First-principles data

PBE gives AgYS2 in R-3m, #166 a modulus of rigidity (Hill average) of 12.43 GPa, an aggregate Young's modulus Y (VRH) of 35.03 GPa and a ν_VRH of 0.409.
HSE06@PBE gives Hf5S2Se8 in P3m1 a calculated band gap of 1.01 eV. Measurements on HfS0.4Se1.6 (alloy, CdI2-type layered hexagonal, P-3m1) find a band gap of 1.35 eV (300 K, optical absorption).
r2SCAN gives Rb4YCoO5 in Cmcm, #63 a net magnetization of 0.00 μ_B/atom.
PBEsol predicts that MoW2Se9 in Cmmm, #65 has a bulk modulus of 59 GPa.
r2SCAN predicts that an isolated sheet of In2SbI (remark: doubtful) has a valence band maximum below the vacuum level of 4.10 eV.
PBE gives Ni3SO6 in R3, #146 ((0001)-plane biaxial strain: +0.75%) (remark: not the ground state) a net magnetization of 0.60 μ_B/atom.
PBE+U gives NaCuNiO2 in Pnma, #62 an E_f of -0.94 eV per atom.
r2SCAN gives HfZr2VO8 in Amm2, #38 an E_f of -3.42 eV per atom.
r2SCAN predicts that La2AlTaO7 in Cmmm, #65 has an average electron effective mass of 0.33 m0.
MACE-MPA-0 (machine-learned potential) predicts that Fe2CoPt in Pmm2, #25 (under biaxial strain of +1.6% in the (001) plane, other dimensions fixed) (remark: doubtful: it relaxed to a cell whose proportions differ from the given one's by over 8%) has an E(ε) − E(0) of 7.894 meV atom⁻¹ and a mean in-plane normal stress in the tension-positive convention of 5.952 GPa.
PBE gives goethite (HFeO2) ((001)-plane biaxial strain: +0.75%) (remark: not the ground state; doubtful) a near-Fermi-level density of states (DOS, window half-width ≈ 0.4 eV) of 0.732 states/eV per atom, a spin polarization P close to the Fermi level of -24.09 % and an E(ε) − E(0) of 0.471 meV atom⁻¹.
PBE gives MoRe in Cmmm, #65 a near-Fermi-level density of states (DOS, window half-width ≈ 0.2 eV) of 0.936 states/eV per atom, a mean carrier speed at the Fermi energy of 6.834 10⁵ m/s and an energy difference ΔE with respect to the Cmm2 phase of -21.08 meV atom⁻¹.
PBEsol predicts that NiSi2 (nickel disilicide) in Fm-3m, #225 has an atomic volume of 13.1 Å³/atom. In the lab, it shows a volume of 13.17 Å³/atom (diffraction).
SCAN predicts that TiNbO4 in P-4m2, #115 has a near-Fermi-level density of states (DOS, window half-width ≈ 0.2 eV) of 0.542 states/eV per atom, a spin polarization P close to the Fermi level of 98.27 % and a largest local magnetic moment (spin contribution) of 0.530 Bohr magnetons.
PBE+D3(BJ) predicts that InAlO3 in R3m, #160 (remark: doubtful) has a static relative permittivity of 19.5.
HSE06@PBE predicts that MgZn2O3 in P3m1 has a calculated lowest direct bandgap of 2.943 eV. As measured, MgZn2O3 (alloy, P63mc) has a band gap of 3.99 eV (film, optical transmission).